First-principles data

[DFT-PBEsol] ZnCd2MgO4 (Cm, No. 8), [100] axis strained uniaxially by -1.5%: longest center-to-vertex distance in the Mg coordination polyhedron = 2.042 angstrom, mean lateral strain ε_lat = 0.618 %
[rigid-ion Morse (force field)] Zr2CaBaO6 (P4/mmm, No. 123), 6 GPa: V/N = 14 Å³/atom
[HSE06@PBE] AlGa3In2N6 (Cm, No. 8), (001) plane strained biaxially by +3%, remaining dimensions unchanged: theoretical band gap = 1.8 eV
[PBE+U] V3ZrO8 (C2/m, No. 12): net magnetization = 0.2 μ_B/atom
[RPBE] Li7SbO6 (R3), +2.4% shear strain between [1-100] and [11-20] (remark: doubtful): orientationally averaged effective hole mass (harmonic average) = 4.726 m₀
[DFT (LDA)] AlBAs2 (R3m, No. 160), in the GaBAs2 lattice (remark: without LO-TO splitting): highest Γ-point phonon frequency = 653 cm⁻¹
[DFT-r2SCAN] Al3Ag (R-3m, No. 166): Fermi velocity averaged over the Fermi surface = 10.51 10⁵ m/s
[DFT-PBE] ordered CdS0.8Se0.2 (R3m, No. 160): V/N = 27 Å³/atom
[DFT-r2SCAN] ordered Ga0.5Al0.5Sb (Cm, No. 8): electronic density of states near the Fermi level (within about 0.2 eV) = 0.370 states/eV per atom
[DFT-r2SCAN] GaCu2ScO4 (P-3m1, No. 164), (0001) plane strained biaxially by +3%, remaining dimensions unchanged: theoretical band gap = 1.1 eV
[PET-MAD-S 1.6 (machine-learned potential)] YN (P63/mmc, No. 194), input structure in space group P63/mmc: V/N = 17 Å³/atom [observed: YN (Fm-3m): volume 14.50 Å³/atom (diffraction)]
[EAM (force field)] W (Fm-3m, No. 225) (remark: doubtful: the cell is unstable against strain in DFT): isotropic shear modulus μ (Hill approximation) = 69.47 GPa, isotropic Young's modulus in the Voigt–Reuss–Hill (VRH) scheme = 183.0 GPa, elastic constant C11 = 219.7 GPa, elastic constant C12 = 140.4 GPa, elastic constant C44 = 101.1 GPa, νH = 0.317 [observed: W (Im-3m): shear modulus 161 GPa (approximate value), Young's modulus 400 GPa (bulk); W (bcc, Im-3m): Poisson's ratio 0.284]
[PET-MAD-S 1.6 (machine-learned potential)] TiO2 (Fm-3m, No. 225), in the HfO2 lattice: lowest optical-branch frequency at the BZ center (negative for an imaginary mode) = -249.3 cm⁻¹
[DFT-PBEsol] NbTaY2O8 (P-4m2, No. 115), (100) plane strained biaxially by -1.5%, remaining dimensions unchanged: nearest-neighbor distance averaged over all atoms = 1.992 angstrom, shortest O–X distance (X in the first shell) = 1.941 angstrom, longest center-to-vertex distance in the O coordination polyhedron = 2.125 angstrom
[DFT (LDA)] Rb2LiBiCl6 (P4/mmm): V/N = 28 Å³/atom
[PET-OMat-S (machine-learned potential)] orthorhombic CrNa2O4 (remark: without LO-TO splitting): highest Γ-point phonon frequency = 935 cm⁻¹
[DFT-PBEsol] CoCu (P-6m2): electronic density of states near the Fermi level (within about 0.2 eV) = 1.051 states/eV per atom, Fermi velocity averaged over the Fermi surface = 3.040 10⁵ m/s, spin polarization near the Fermi level = -66.77 %, largest local magnetic moment (spin contribution) = 1.534 μ_B
[DFT-PBE] HoMn6Al6 (Immm): formation energy per atom = -0.3 eV per atom
[PET-MAD-S 1.6 (machine-learned potential)] ordered Cs0.75Rb0.25F (Cmmm, No. 65): formation energy per atom = -2.9 eV per atom
[GFN1-xTB (tight binding)] ZrS2 (P21/c, No. 14), [001] axis strained uniaxially by +0.75%: theoretical band gap = 0.7 eV [observed: unstrained ZrS2 (1T, P-3m1): band gap 1.7 eV]
[MACE-MPA-0 (machine-learned potential)] Pd3Co3FeMn (P4mm, No. 99), +1.6% equibiaxial strain in (001): V/N = 14 Å³/atom
[SevenNet-0 (machine-learned potential)] MnCuSb (I-4m2, No. 119), [110] axis strained uniaxially by +3%: V/N = 19 Å³/atom
[rSCAN] TiSnPb2O6 (P4/mmm, No. 123): theoretical band gap = 2.2 eV
[PBE0@PBE] Mo2SSe2Te (P3m1, No. 156), +1.5% equibiaxial strain in (0001): theoretical band gap = 1.5 eV
[PET-OMat-S (machine-learned potential)] FeSb2 (I4/mcm, No. 140) (remark: not the ground state): total energy with respect to the Pnnm structure = 179.2 meV atom⁻¹
[DFT-r2SCAN] Ruddlesden-Popper Fe2Sr3O6: largest local magnetic moment (spin contribution) = 3.870 μ_B
[DFT-r2SCAN] SrPbSn2O6 (P4/mmm): electron effective mass m* = 0.26 m₀
[revPBE+D3(BJ)] NaI (Fm-3m): V/N = 32 Å³/atom [observed: volume 33.90 Å³/atom (diffraction)]
[PET-OMAD-S (machine-learned potential)] ZrSi2 (Cmcm), +1.2% biaxial strain in the (001) plane: strain energy = 3.157 meV atom⁻¹, average in-plane stress (tensile positive) = 2.531 GPa
[revPBE] monoclinic ZrO2, +1.6% equibiaxial strain in (010): theoretical band gap = 3.8 eV [observed: unstrained ZrO2 (P21/c): band gap 5.5 eV]
[DFT-PBE] CuCoSbP (P3m1, No. 156), (11-20) plane strained biaxially by +2%, remaining dimensions unchanged: nearest-neighbor distance averaged over all atoms = 2.394 angstrom, shortest Co–X distance (X in the first shell) = 2.281 angstrom, longest center-to-vertex distance in the Co coordination polyhedron = 2.623 angstrom
[PET-OMAD-S (machine-learned potential)] Al2Mg (Fd-3m, No. 227): aggregate compressional wave velocity VP = 6.021 km/s, polycrystalline shear wave velocity = 2.581 km/s, elastic-constant Debye temperature TD = 328.0 K